{"compound": "α-diselenium dibromide", "method": "rev-vdW-DF2", "unit-cell edge length a [Å]": 15.16, "ρ [g cm⁻³]": 4.619, "average nearest-neighbor distance ⟨dNN⟩ [Å]": 2.403, "distance from bromine to the closest atom in its first coordination shell [Å]": 2.466, "longest Br bond length in the first coordination shell [Å]": 2.466, "lab value": "a = 14.069, b = 6.744, c = 5.309 Å (diffraction, on the paper's own axes)"}